First-principles data

hybrid DFT (HSE06) gives LiErW2O8 in P2/c, no. 13 (remark: 4f levels left out) a theoretical least direct gap of 5.22 eV and a theoretical band gap with spin-orbit coupling of 5.04 eV. r2SCAN+U gives Li7W5O16 in P1, no. 1 a theoretical least direct gap of 1.70 eV and a theoretical band gap with spin-orbit coupling of 1.65 eV. hybrid DFT (HSE06) predicts that Cd5Te4Se in P3m1 has a theoretical least direct gap of 1.15 eV and a theoretical band gap with spin-orbit coupling of 0.85 eV. Experimentally, Cd5Te4Se (alloy, F-43m) has a band gap of 1.43 eV (photoluminescence). hybrid DFT (HSE06) predicts that Tm2Te5O13 in P-1 (remark: 4f levels left out) has a theoretical least direct gap of 4.29 eV and a theoretical band gap with spin-orbit coupling of 4.12 eV. hybrid DFT (HSE06) gives SrCaLaBiO6 in Pc, no. 7 a theoretical least direct gap of 4.33 eV, a theoretical band gap with spin-orbit coupling of 4.10 eV, a density of 6.41 g/cm³ and an energy above competing phases of -22 meV/atom. hybrid DFT (HSE06) predicts that BaSrHfSnO6 in F-43m has a theoretical least direct gap of 5.87 eV, a theoretical band gap with spin-orbit coupling of 5.86 eV, a density of 7.36 g/cm³ and an energy above competing phases of 19 meV/atom. DFT (r2SCAN) gives Ti4SnO10 in P-421m a theoretical least direct gap of 2.37 eV. DFT (r2SCAN) predicts that SrAlSiN3 in Cc, no. 9 has a theoretical least direct gap of 3.96 eV. hybrid DFT (HSE06) gives CaAg2SiS4 in I222, no. 23 a theoretical least direct gap of 2.13 eV, a theoretical band gap with spin-orbit coupling of 1.45 eV, a density of 3.98 g/cm³ and an energy above competing phases of 35 meV/atom. HSE06+D3 predicts that Bi3InTe6 in R3m, no. 160 has a theoretical least direct gap of 0.76 eV, a density of 7.92 g/cm³ and an energy above competing phases of 7 meV/atom. r2SCAN+U gives Y4Mo4O11 in Pbam, no. 55 a theoretical least direct gap of 1.75 eV. hybrid DFT (HSE06) predicts that AgAlSnSe4 in I-4 has a theoretical least direct gap of 2.10 eV and a theoretical band gap with spin-orbit coupling of 1.98 eV. In experiments on AgAlSnSe4 (tetragonal), the band gap is 1.85 eV. hybrid DFT (HSE06) predicts that AgMn4O8 in Cm, no. 8 has a theoretical least direct gap of 2.27 eV, a density of 5.50 g/cm³ and an energy above competing phases of -16 meV/atom. hybrid DFT (HSE06) gives barium orthoborate in R-3c, no. 167 a theoretical least direct gap of 6.07 eV. hybrid DFT (HSE06) predicts that Ca5Ga2As6 in Pbam, no. 55 has a theoretical least direct gap of 0.71 eV. hybrid DFT (HSE06) gives scheelite-type strontium tungsten oxide a theoretical least direct gap of 6.18 eV, a density of 6.27 g/cm³ and an energy above competing phases of -134 meV/atom. Measurements on it find a density of 6.35 g/cm³ (scheelite, calculated from X-ray cell). hybrid DFT (HSE06) predicts that BeGeAsP in Cc, no. 9 has a theoretical least direct gap of 1.73 eV. hybrid DFT (HSE06) gives praseodymium oxytelluride in I4/mmm, no. 139 (remark: 4f levels left out) a theoretical least direct gap of 2.96 eV and a theoretical band gap with spin-orbit coupling of 2.24 eV. Experimentally, it has a band gap of 2.6 eV (powder, diffuse reflectance). hybrid DFT (HSE06) predicts that Y2CS in P63/mmc has a theoretical least direct gap of 0.98 eV, a theoretical band gap with spin-orbit coupling of 0.66 eV, a density of 4.82 g/cm³ and an energy above competing phases of 26 meV/atom. hybrid DFT (HSE06) predicts that Cd2OTe in I-42d, no. 122 has a theoretical least direct gap of 0.61 eV. DFT (r2SCAN) gives MgSc10Hf4O24 in P-1, no. 2 (no spin) a theoretical least direct gap of 4.83 eV. hybrid DFT (HSE06) gives RhGeTe in Pbca, no. 61 a theoretical least direct gap of 0.81 eV and a theoretical band gap with spin-orbit coupling of 0.65 eV. DFT (r2SCAN) predicts that sodium chromate(VI) in Cmcm, no. 63 has a theoretical least direct gap of 3.12 eV. hybrid DFT (HSE06) gives Cu2InGaTe4 in I-4 a theoretical least direct gap of 1.16 eV and a theoretical band gap with spin-orbit coupling of 0.91 eV. Measurements on Cu2InGaTe4 (alloy, I-42d) find a band gap of 1.27 eV (film, optical absorption).